DFT results

ThCr2Si2-type YIr₂Si₂, Ge substitutional on Si, 1 out of 10 | r²SCAN+SOC (remark: doubtful: it includes the strain energy of another functional's geometry) | energy of substitution 0.83 eV
cubic SrTiO₃ [#221], Hf substitutional on Ti, 1 out of 8 | PBEsol | computed largest energy gap near the Fermi level 1.903 eV | computed energy gap between occupied and unoccupied states 1.903 eV [expt.: undoped SrTiO3 (perovskite, Pm-3m): band gap = 3.3 eV]
ZrP₂ [#62] | MACE-MPA-0 (machine-learned potential) | mean atomic volume 16.2 Å3/atom [expt.: volume = 16.69 Å³/atom (diffraction)]
PdAl, (001) film, about 7 Å thick | RPBE | computed band gap Eg 0.00 eV
Sb₂Se₂Te [#160], 2D sheet, thickness of 3 layers | HSE06@PBE | computed band gap Eg 0.27 eV
scotlandite (PbSO₃), (010) facet, 8.0 Å slab | PBE | valence band maximum below the vacuum level 5.94 eV
Ir2Co3 [Immm], (001) surface, 12.9 Å film | PBE | nearest-neighbor distance averaged over all atoms 2.469 Å | distance between the top and bottom atomic planes of the slab 11.32 Å | shortest interatomic distance d_min 2.447 Å
K₂S₃ [#36], (100) facet, 7.1 Å slab | PBEsol | valence band maximum below the vacuum level 4.68 eV
Mg₂ZnO₃ [#164], neutral vacant Mg site (site 1 of 3), 48-atom cell, μi = μi(pure element) | r2SCAN | defect formation energy 8.95 eV
alpha-BiFeO₃, Ti substitutional on Fe, 1 out of 6 | PBEsol (remark: doubtful: the moment doesn't fit the electron count, so bands are partly filled on this k-mesh) | M_tot per cell 4.378 Bohr magnetons | max. atomic spin moment ms 3.650 Bohr magnetons
Sn₂GeSi [#156], neutral vacant Sn site (next to 4 Sn), 32-atom cell, μi = μi(pure element) | PBE (remark: doubtful: it includes the strain energy of another functional's geometry) | defect formation energy 0.24 eV
LiCdPtSn [#216], neutral vacant Pt site, supercell size: 32 atoms | LDA | DOS within ~0.4 eV of EF 0.260 states/eV per atom